## trigonal Zr<sub>2</sub>SnS<sub>5</sub>Se (P3m1)
rVV10 results
hole mass (harmonic mean over directions): 0.326 m_e
shear modulus (Hill average): 22.60 GPa
Young's modulus (Hill average): 56.51 GPa
elastic constant C11: 121.7 GPa
elastic constant C12: 29.49 GPa

## rhombohedral Pb<sub>5</sub>S<sub>2</sub>Se<sub>2</sub>Te (R3m), +2% uniaxial strain parallel to [0001]
r2SCAN meta-GGA results
volume: 29 Å³/atom

## orthorhombic CsKAgSb (Ama2)
DFT-LDA results
volume: 34 Å³/atom

## orthorhombic MgZn<sub>3</sub>S<sub>3</sub>Se (Amm2), -1% (001) biaxial strain
PBEsol0 results
computed smallest direct gap: 3.685 eV

## rhombohedral Ta<sub>2</sub>W<sub>4</sub>Mo (R-3m)
DFT (PBEsol) results
density of states within about 0.2 eV of the Fermi level: 0.386 states/eV per atom
shear modulus (Hill average): 126.3 GPa
Young's modulus (Hill average): 330.1 GPa
elastic constant C11: 452.8 GPa
elastic constant C12: 198.1 GPa
elastic constant C13: 210.0 GPa

## PbSn2HgTe4 (P2/m)
DFT-LDA results
formation energy: -0.2 eV/atom

## 2H-GaP, P = 0.5 GPa
r2SCAN meta-GGA results
remark: without LO-TO splitting
highest zone-center phonon frequency: 378 cm-1
lab value: GaP (F-43m) at ambient pressure: highest zone-centre phonon = 366 cm⁻¹ (300 K, infrared reflectivity)

## orthorhombic Al<sub>3</sub>N<sub>2</sub>P (Imm2)
revM06 results
computed smallest direct gap: 2.005 eV

## monoclinic ordered Ba<sub>0.75</sub>Sr<sub>0.25</sub>C<sub>2</sub> (C2)
PET-OMAD-S+D3(BJ) (machine-learned potential) results
volume: 21 Å³/atom

## rhombohedral YInCu<sub>2</sub>O<sub>4</sub> (R-3m), (1,1) superlattice
PBEsol+U results
hole mass (harmonic mean over directions): 6.356 m_e

## Fe3Al (Fm-3m), +2.4% biaxial strain in the (111) plane
MEAM (force field) results
volume: 12 Å³/atom

## tetragonal YZn<sub>2</sub>Ga<sub>2</sub> (I4/mmm)
DFT (PBEsol) results
lowest optical phonon at the zone centre (negative if imaginary): 76.08 cm⁻¹